Computed values

Experimentally, Ni3S4 (Fd-3m) has a volume of 16.05 Å³/atom (diffraction). At the DFT-PBEsol level, polydymite (Ni₃S₄) shows a volume of 14.4 Å³/atom.